Ba2AuN2 (P-1), neutral Ba vacancy, 30-atom cell by HSE06 => D(E) averaged from about 0.4 eV below to about 0.4 eV above E_F 0.393 states/eV per atom
Ga6N3P2As (Pm), point defect V_N^0 (site 2 of 3), 24-atom cell, chemical potentials of the pure elements by LDA (remark: doubtful: it includes the strain energy of another functional's geometry) => E_f 2.67 eV
K3Na3Nb8P5O35 (R32) by HSE06 (remark: doubtful: it includes the strain energy of another functional's geometry) => heat of formation -2.61 eV per atom
4Hb-TaS2 (P63/mmc) by rVV10+SOC => D(E) averaged from about 0.4 eV below to about 0.4 eV above E_F 0.541 states/eV per atom
Mn5Si3-type Y5Si3, point defect Pd_Si, 1 out of 12 by r²SCAN => lattice parameter a 8.448 angstrom, c-axis length 6.399 angstrom, mean dopant-site bond length (CN = 11) 3.207 angstrom, volume change per atom 0.136 %
Mn6Fe2Co (Immm) by MEAM (force field) => modulus of rigidity (Hill average) 51.23 GPa, VRH Young's modulus 138.1 GPa, highest Γ-point phonon frequency of the simulation cell 245.2 cm⁻¹, Poisson's ratio (Voigt–Reuss–Hill average) 0.348, polycrystalline longitudinal sound velocity 5.343 km s⁻¹, aggregate shear-wave velocity V_S 2.580 km s⁻¹
(101) AgBiOSe surface (P4/nmm), 3.7 Å slab by HSEsol+SOC => computed smallest direct gap 1.488 eV
GaAl4PAs4 (P1), point defect Sb_As (site 4 of 4), 1 out of 12 by BEEF-vdW (remark: doubtful: it includes the strain energy of another functional's geometry) => substitution energy 0.91 eV
(100) WPt2Ni2 surface (C2/m), 9.0 Å slab by BEEF-vdW (remark: doubtful: it includes the strain energy of another functional's geometry) => surface energy per unit area 2.79 J m⁻²
Cd2SeTe (Pmm2), point defect V_Cd^0 (site 5 of 6), 24-atom cell, chemical potentials of the pure elements by MS0 (remark: doubtful: it includes the strain energy of another functional's geometry) => E_f 2.84 eV
(010) MgCd3HgTe5 surface (Cm), 9.2 Å slab by HSE06 => EA 3.67 eV
NaLiMg4In2Se8 (Pm) by r²SCAN (remark: doubtful) => hole effective mass (harmonic mean over directions) 1.001 m₀
(11-20) Hf6NO surface (R-3), 11.0 Å slab by r²SCAN => work function 3.38 eV
(100) ScZrS surface (P4/nmm), 5.4 Å slab by PBEsol => work function 3.43 eV
(100) ErPt surface (Pnma), 3.5 Å slab by PET-OMat-S (machine-learned potential) => surface energy per unit area 1.18 J m⁻²
(11-20) NaCrSe2 surface (R3m), 7.4 Å slab by LDA => total magnetic moment per atom 0.75 μB/atom
BeGaAlSe4 (I-4), point defect V_Be^0, 56-atom cell, chemical potentials of the pure elements by MS0 (remark: doubtful: it includes the strain energy of another functional's geometry) => E_f 3.19 eV
(100) NiS2 surface (Pnnm), 18.1 Å slab by SOGGA => work function 5.03 eV
(110) ScAuCuGa surface (F-43m), 8.9 Å slab by r²SCAN => surface energy per unit area 1.21 J m⁻²
(11-20) Ag6Cu surface (R-3), 11.2 Å slab by r²SCAN => work function 4.16 eV
L12 Fe3Al, point defect Pd_Fe, 8.33% Pd doping by r²SCAN => mean dopant-site bond length (CN = 12) 2.633 angstrom, volume change per atom 2.545 %
Al4AsSb3 (I-42m) by PBEsol (remark: doubtful) => static dielectric constant κ 13.1
La2PdSi3 (Fmmm), neutral Pd vacancy, 24-atom cell, from the pure elements by r2SCAN+SOC (remark: doubtful: it includes the strain energy of another functional's geometry) => E_f 2.29 eV
Ti2TaB6 (P-31m), neutral Ta-on-Ti antisite, 54-atom cell, from the pure elements by HSE06 (remark: doubtful: it includes the strain energy of another functional's geometry) => E_f 1.24 eV
D024 ZrPd3 (P63/mmc) by PBEsol => D(E) averaged from about 0.4 eV below to about 0.4 eV above E_F 0.193 states/eV per atom
(110) Mg3VRh4 surface (P4/mmm), 8.6 Å slab by LDA => work function 4.35 eV
chalcopyrite CuAlSe2 (I-42d), point defect Li_Al, 1 out of 8 by r2SCAN+D3(BJ)-ATM (remark: doubtful: it includes the strain energy of another functional's geometry) => substitution energy 0.77 eV
HfZrMoN3 (P-6m2), point defect Nb_Zr (site 1 of 2), 1 out of 8 by r²SCAN => lattice parameter a 3.036 angstrom, c-axis length 16.71 angstrom, mean dopant-site bond length (CN = 6) 2.231 angstrom, volume change per atom -0.529 %
Cu2GeS3 (Cmc21), point defect Si_Ge, 1 out of 6 by r2SCAN+D3(BJ) => computed widest band gap in the vicinity of the Fermi level 0.792 eV, computed energy of the lowest unoccupied state relative to the highest occupied state 0.792 eV [experiment: undoped Cu2GeS3 (Cc): band gap = 1.65 eV (powder, 295 K, quantum-efficiency edge)]
Cs2AlHF4 (P4/mmm) by SevenNet-l3i5 (machine-learned potential) => Debye temperature (elastic) 231.0 K
Ca2ZnNAs (P21/m), (100) surface, 19.0 Å film by PBEsol => EA 1.78 eV
Ti2AlN (R3m), point defect V_Ti^0 (site 1 of 2), 28-atom cell, chemical potentials of the pure elements by PBEsol => E_f 3.89 eV